compound, symmetry, system, observed, theory, remark, volume [Å³/atom]
La4SnGe3, Cm, under biaxial strain of -3% in the (010) plane, -, DFT-HSE06, -, 27.1
HgZn4S2Se3, R3m, -, -, DFT-r2SCAN, -, 22.7
BiPTe, C2/m, under 1 GPa pressure, -, HSE06+D3(BJ), doubtful, 24.6
HfNi2Si2, Fmmm, -, -, DFT-HSE06, -, 13.4
K2Zn2PAs, P-6m2, -, -, WC, -, 24.7
Ta2V3Co, R-3m, -, -, DFT-HSE06, -, 14.1
cesium titanium bromide (Cs2TiBr6), Fm-3m, -, -, DFT-HSE06, -, 36.6
K2BaSrI6, R3, -, -, DFT-PBEsol, -, 48.5
Hf2SnSb3, P-4m2, under biaxial strain of +2.25% in the (100) plane, -, DFT-r2SCAN, -, 24.4
CdHg3ZnS5, R3m, at 0.5 GPa, -, r2SCAN50, -, 23.8
β-tellurium trioxide, -, under biaxial strain of +2.4% in the (0001) plane, unstrained TeO3 (R-3c): volume = 11.27 Å³/atom (diffraction), LAK, -, 12.0
CdMgSSe, R3m, under biaxial strain of +0.75% in the (0001) plane, -, DFT-PBEsol, -, 25.5
TiSnS3Se, Pm, -, -, rVV10, -, 22.7
Ga2Sb, P6_3/mmc, [0001] axis strained uniaxially by -1.2%, -, SCAN, -, 21.7
K2GeSnBi2, P3m1, -, -, DFT-HSE06, -, 36.6
MgDyAlPb2, P3m1, -, -, DFT-HSE06, -, 28.4
Cs2Li3At5, C2/m, under biaxial strain of +1.2% in the (100) plane, -, DFT-PBEsol, -, 40.7
CaAuZn2Si, I4mm, [100] axis strained uniaxially by -1.2%, -, DFT-HSE06, -, 19.0
BaInCu2, R3m, -, -, DFT-r2SCAN, -, 25.2
RbGeSbBr6, P312, [0001] axis strained uniaxially by +1%, -, optB88-vdW, doubtful: it relaxed to a cell whose proportions differ from the given one's by over 8%, 37.6
Sr2Ga2Al2TeS7, Cm, [100] axis strained uniaxially by -1.2%, -, DFT-r2SCAN, -, 24.8
InMoO4F, C2/m, under 3 GPa pressure, -, DFT (LDA), -, 14.0
Ga2AlPSb2, P3m1, under biaxial strain of +2% in the (10-10) plane, -, DFT-r2SCAN, -, 26.9
LaLuAg2Cu2Zn6, Imm2, under biaxial strain of -1.6% in the (010) plane, -, DFT-r2SCAN, -, 16.9
SrPb2O2I2, C2/m, -, -, r2SCAN+rVV10, -, 28.2
Fe4CoSn, P4/mmm, -, -, DFT-r2SCAN, -, 13.2
Cu2CdGeTe4, I-42m, +0.8% uniaxial strain along [001], -, r2SCAN+D3(BJ)-ATM, -, 28.3
Cs2HfCl4Br2, I4/mmm, -, -, DFT-PBEsol, -, 32.3
YNiB2, Amm2, [100] axis strained uniaxially by +0.75%, -, DFT-PBEsol, -, 13.4
CoRh2Pt, I-4m2, -, -, DFT-r2SCAN, -, 13.6
RhIn2, Fm-3m, -, -, PET-OMAD-S (machine-learned potential), -, 20.8
Ba2CdBiAs, Cmc2_1, -, -, DFT-PBEsol, -, 34.7